DFT results

| formula | symmetry | case | lab value | method | calculated energy gap [eV] |
|---|---|---|---|---|---|
| CdCu2SiSeTe3 | Cm, No. 8 | -3% uniaxial strain along [100], other dimensions held | - | LDA | 0.3 |
| zircon-type LuPO4 | - | - | optical gap 8.6 eV (host exciton creation energy) | r²SCAN | 6.9 |
| GeBi2S4 | R-3m, No. 166 | - | - | DD-RSH-CAM | 1.0 |
| ThHfCl8 | I-4m2, No. 119 | - | - | HSE | 4.6 |
| AlCdCuS3 | Cm, No. 8 | +2% biaxial strain in the (001) plane | - | optB88-vdW | 0.7 |
| K2GeBr4 | C2/m, No. 12 | +0.5% biaxial strain in the (001) plane | - | HSE | 3.1 |
| PdRh2Ru | P4/mmm, No. 123 | - | - | HSE | 0.0 |
| Al2SSeTe | Cm | on the lattice of Ga2SSeTe | - | DD-RSH-CAM | 2.6 |